crystal & space group & case & method & remark & result & experimental value \\
\hline
vacancy-compensated Be-doped zinc-blende GaN (6.25% of cation sites substituted, 2.08% of N sites vacant) & - & stress-free, one quasi-random Ga45Be3N47 cell & PBEsol & not checked against measurements & lattice parameter a 4.479 Å & - \\
anatase TiO2 co-doped with 1 Sc and 1 Ta on Ti sites per 8 formula units & - & lowest arrangement found, stress-free, space group P-42m, the ideal anatase cell's axes a ≤ b & PBEsol & not checked against measurements & lattice parameter a 3.806 Å; unit-cell edge length b 3.806 Å; cell parameter along the c axis 9.730 Å; V/f.u. 35.24 Å³ & - \\
vacancy-compensated Ge-doped rocksalt Al0.67Sc0.33N (Ge on 12.5% and vacancies on 4.17% of all cation sites) & - & stress-free, one quasi-random Al24Sc16Ge6N48 cell & r2SCAN & not checked against measurements & lattice parameter a 4.237 Å & - \\
polar orthorhombic (Pca21) ZrO2 with Lu on 3.12% of the cation sites and Nb on 3.12% of the cation sites & - & stress-free, one quasi-random Zr30LuNbO64 cell & r2SCAN+rVV10 & not checked against measurements & lattice parameter a 5.272 Å; cell parameter b 5.060 Å; unit-cell edge c 5.084 Å & - \\
Sc4BCl6 & Pbam & axes c < a < b & r2SCAN & - & lattice parameter a 11.989 Å; cell parameter along the b axis 12.192 Å; unit-cell edge length c 3.600 Å & a = 11.741, b = 12.187, c = 3.599 Å (diffraction, on the paper's own axes) \\
w-GaN:Sc with Sc at 33.3% of cation sites, filling adjacent (0001) cation layers successively & - & stress-free, Ga32Sc16N48 cell & PBEsol & - & lattice parameter a 3.279 Å; unit-cell edge c 5.279 Å & - \\
polar Pca2₁ phase of ZrO2 with 18.8 cat.% Bi and compensating vacancies on 4.69% of O sites & - & stress-free, one quasi-random Zr26Bi6O61 cell & PBEsol & not checked against measurements; a more distorted form of the stress-free polar phase is lower & lattice parameter a 5.351 Å; cell parameter b 5.132 Å; unit-cell edge c 5.151 Å & - \\
wurtzite AlN with Zn on 8.33% of the cation sites and Zr on 8.33% of the cation sites & - & (0001) film at -3% biaxial strain, one quasi-random Al40Zn4Zr4N48 cell & r2SCAN+rVV10 & not checked against measurements & lattice parameter a 3.070 Å; unit-cell edge c 5.115 Å & - \\
zinc blende Ga0.75Sc0.25N with In on 8.33% of the cation sites & - & stress-free, one quasi-random Ga32Sc12In4N48 cell & r2SCAN & not checked against measurements & lattice parameter a 4.633 Å & - \\
LuZn12 & I4/mmm & - & r2SCAN & - & lattice parameter a 8.698 Å; unit-cell edge length c 5.113 Å & - \\
zinc blende Al0.75Sc0.25N with P on 8.33% of the anion sites & - & stress-free, one quasi-random Al36Sc12P4N44 cell & r2SCAN+rVV10 & not checked against measurements & lattice parameter a 4.572 Å & - \\
wurtzite AlN with Si on 6.25% of the cation sites and compensating vacancies on 2.08% of the cation sites & - & (0001) film at +3% biaxial strain, one quasi-random Al44Si3N48 cell & r2SCAN+rVV10 & not checked against measurements & lattice parameter a 3.188 Å; unit-cell edge c 4.875 Å & - \\
polar Pca2₁ phase of ZrO2 with 3.12 cat.% Ca and compensating vacancies on 1.56% of O sites & - & (111) film at -3% biaxial strain, one quasi-random Zr31CaO63 cell & PBEsol & not checked against measurements & lattice parameter a 5.192 Å; cell parameter b 5.010 Å; unit-cell edge c 5.049 Å & - \\
layered hexagonal (held flat) Al0.67Sc0.33N with Ti on 4.17% of the cation sites and C on 4.17% of the anion sites & - & stress-free, one quasi-random Al30Sc16Ti2C2N46 cell & LDA & not checked against measurements & lattice parameter a 3.417 Å; unit-cell edge c 4.247 Å & - \\
random wurtzite Ga0.75In0.25N alloy & - & - & r2SCAN & - & lattice parameter a 3.273 Å; lattice constant c 5.317 Å; Ga-N bond length (average) 1.962 Å; In-N bond length (average) 2.130 Å & - \\
zinc- and titanium-codoped wurtzite GaN, with 25% and 25% of cation sites occupied, respectively & - & stress-free, one quasi-random Ga24Zn12Ti12N48 cell & LDA & not checked against measurements & lattice parameter a 3.192 Å; unit-cell edge c 5.139 Å & - \\
layered hexagonal (held flat) Al0.75Sc0.25N with Gd on 8.33% of the cation sites & - & stress-free, one quasi-random Al32Sc12Gd4N48 cell & LDA & not checked against measurements & lattice parameter a 3.437 Å; unit-cell edge c 4.306 Å & - \\
ZnInGaO4 & R3m & ordered model & PBEsol & - & lattice parameter a 3.317 Å; unit-cell edge length c 25.791 Å & - \\
polar Pca2₁ phase of Hf0.5Zr0.5O2 with 3.12 cat.% Mg and compensating vacancies on 1.56% of O sites & - & (001) film at -1% biaxial strain, one quasi-random Zr16Hf15MgO63 cell & r2SCAN+rVV10 & not checked against measurements & lattice parameter a 5.189 Å; cell parameter b 4.988 Å; unit-cell edge c 5.107 Å & - \\
gallium- and lanthanum-codoped wurtzite AlN, with 16.7% and 16.7% of cation sites occupied, respectively & - & stress-free, one quasi-random Al32Ga8La8N48 cell & LDA & not checked against measurements & lattice parameter a 3.233 Å; unit-cell edge c 5.172 Å & - \\
layered hexagonal (held flat) ZnO with Cd on 8.33% of the cation sites & - & stress-free, one quasi-random Zn44Cd4O48 cell & LDA & not checked against measurements & lattice parameter a 3.403 Å; unit-cell edge c 4.456 Å & - \\
LaPt & Cmcm & axes a < c < b & r2SCAN & - & lattice parameter a 3.989 Å; cell parameter along the b axis 11.196 Å; unit-cell edge length c 4.533 Å & a = 3.974, b = 11.037, c = 4.558 Å (on the paper's own axes) \\
polar Pca2₁ phase of Hf0.5Zr0.5O2 with 18.8 cat.% Ga and compensating vacancies on 4.69% of O sites & - & stress-free, one quasi-random Hf13Zr13Ga6O61 cell & r2SCAN & not checked against measurements & lattice parameter a 5.237 Å; cell parameter b 5.021 Å; unit-cell edge c 5.074 Å & - \\
perovskite SrCeO3 & - & stress-free, space group Pnma, pseudocubic axes a ≤ b ≤ c & r2SCAN+rVV10 & - & lattice parameter a 4.285 Å; unit-cell edge length b 4.296 Å; cell parameter along the c axis 4.296 Å; V/f.u. 79.06 Å³ & - \\